DFT results

[vdW-DF-cx] TaW5N6 (P-6m2, No. 187): calculated band gap = 0.00 eV
[HSE06@PBE] CdInAlO4 (Imma), +3% biaxial strain in the (001) plane: calculated band gap = 2.66 eV
[PBE0] Cd2ZnS2Se (P3m1, No. 156): calculated band gap = 2.11 eV
[DFT-LDA] Zr3Nb2O10 (C2/m, No. 12): calculated band gap = 0.00 eV
[vdW-DF2] Sr2TiGeO6 (Fm-3m, No. 225): calculated band gap = 2.81 eV
[DFT (PBE)] La2AuAgAl6 (P4mm, No. 99): calculated band gap = 0.00 eV
[DFT (PBEsol)] CoNiSi4 (R-3m, No. 166), +1% equibiaxial strain in (10-10): calculated band gap = 0.00 eV
[DFT (PBEsol)] O3-NaRhO2: calculated band gap = 1.20 eV [experiment: band gap 1.8 eV (298 K, UV-vis diffuse reflectance)]
[r2SCAN meta-GGA] Ba2ScTaO6 (Amm2, No. 38): calculated band gap = 1.91 eV [experiment: Ba2ScTaO6 (Fm-3m): band gap 4.66 eV (powder, diffuse reflectance)]
[PBE+D3] Ag8SbAs3 (Amm2, No. 38), using the Cu8SbAs3 cell parameters: calculated band gap = 0.00 eV
[revPBE] RuPdNiSi6 (P3m1, No. 156): calculated band gap = 0.00 eV
[r²SCAN+D3(BJ)-ATM] SnSeS, isolated sheet: calculated band gap = 1.21 eV